When monoclinic PbHfGe4O12 [C2/m, monoclinic] is calculated with r²SCAN+rVV10, the E_form is -2.08 eV per atom.
We ran r²SCAN+rVV10 on CuAlCl4 [Pbca] and found that its hole self-trapping energy is 0.27 eV and its hole polaron level above the VBM is 0.62 eV.
We ran DFT (r2SCAN) on YScMg7Sn [P4/mmm] (remark: the magnetic order is undecided) and found that its maximum atomic magnetic moment μ_max is 0.42 Bohr magnetons, its magnetization is 0.00 T, its magnitude of the spin polarisation of the Fermi-level density of states is 0.00 % and its energetic preference for ferromagnetism over the lowest-lying alternative ordering is -1 meV per magnetic atom.
When Al3BO6 [Pnma] (ion: Cu, by: interstitial, directions: 1) is calculated with HSE06 (on a learned potential's structures, which DFT didn't relax again where its forces were small, with any size correction from that potential's own relaxations, and in HSE06's lattice), the copper interstitial migration energy along the most favorable pathway (HSE06) is 1.44 eV.
When hexagonal Mg2Zr3N5 [P6_3/mmc, hexagonal] is calculated with DFT (r2SCAN), the atomic volume is 11.6 A^3/atom.
When cubic ordered Sn0.5Si0.5I4 (211) [P2_13, cubic] is calculated with r²SCAN+rVV10, the surface energy is 0.12 J m-2.
When orthorhombic ZrGa2Ge (010) [Cmcm, orthorhombic] (slab: large) is calculated with the study of adsorption in BEEF-vdW (on RPBE's structures), the BEEF-vdW ensemble spread of the H* binding energy is 0.07 eV, the BEEF-vdW uncertainty in the adsorption energy of OH is 0.14 eV and the Bayesian error estimate (BEEF-vdW) for the difference in hydrogen and OH adsorption energies is 0.12 eV.
When trigonal SrO [P-3m1, trigonal] is calculated with DFT (r2SCAN), the shear modulus G is 52 GPa and the E-modulus is 132 GPa. Measurements on SrO (Fm-3m) find a shear modulus of 58.7 GPa. Measurements on SrO (cubic, Fm-3m) find a Young's modulus of 143 GPa (polycrystal, 293 K).
We ran r²SCAN+U on rhombohedral La4Co3AlO12 [R-3c, rhombohedral] and found that its net magnetic moment μ is 0.00 μB per atom.
When InAlSe3 [P61] is calculated with r²SCAN+rVV10, the E_form is -0.85 eV per atom.
When tetragonal SrAu2S2 [I4_1/amd, tetragonal] is calculated with r²SCAN+rVV10, the net magnetic moment μ is 0.00 μB per atom.
When rhombohedral TmHfN2 (10-17) [R-3m, rhombohedral] is calculated with DFT (PBEsol), the surface energy is 2.05 J m-2.
When monoclinic Pd16B3 (001) [C2/c, monoclinic] is calculated with DFT (r2SCAN) (remark: on the Pd4B side of (001), C next to Pd, O to B), the dissociative adsorption barrier of gas-phase CO2 (r2SCAN) is 0.62 eV.
When hexagonal Mn3Fe3As2P [P-62m, hexagonal] is calculated with DFT (r2SCAN), the maximum atomic magnetic moment μ_max is 3.31 Bohr magnetons, the magnetization is 1.46 T, the magnitude of the spin polarisation of the Fermi-level density of states is 54 % and the energetic preference for ferromagnetism over the lowest-lying alternative ordering is 44 meV per magnetic atom.
When triclinic NiCd7Si8As12P4 [P1, triclinic] is calculated with B3LYP, the atomic volume is 23.8 A^3/atom.
When tetragonal BaMg2PtCu [P4/nmm, tetragonal] is calculated with DFT (r2SCAN), the atomic volume is 22.4 A^3/atom.
When Be49C17N10 [R3m] is calculated with DFT (r2SCAN), the calculated E_gap is 0.00 eV.
When monoclinic Er6MnAl5O18 [P2_1, monoclinic] is calculated with r²SCAN0 (remark: 4f levels left out), the calculated E_gap is 4.40 eV.
We ran a fit to the RPA's screening (on r²SCAN's bands) on Mg5Tl2In12Si5As4P20 [I-42m] and found that its inverse screening radius is 1.17 Å⁻¹.
When monoclinic Li17MnHfTa17O36 [Cm, monoclinic] is calculated with DFT (r2SCAN), the shear modulus G is 116 GPa and the E-modulus is 285 GPa.
When N substituting for O (NO) in orthorhombic La2Zr2O5SeS [Cmcm, orthorhombic] is calculated with r²SCAN, against HSE06's band edges, the dopant acceptor level above the VBM is 0.35 eV and the depth of the defect's deepest level from the nearer band edge is 0.35 eV.
We ran DFT (r2SCAN) on monoclinic Ba4Tb8Rh14Ir9 [P2/m, monoclinic] and found that its shear modulus G is 42 GPa and its E-modulus is 114 GPa.
We ran DFT (r2SCAN) on monoclinic Pb2V2O7 [C2/m, monoclinic] and found that its calculated E_gap is 2.52 eV.
When monoclinic Hg2Cd5Zn2Te3Se6 [C2, monoclinic] is calculated with r²SCAN+rVV10, the shear modulus G is 16 GPa and the E-modulus is 44 GPa.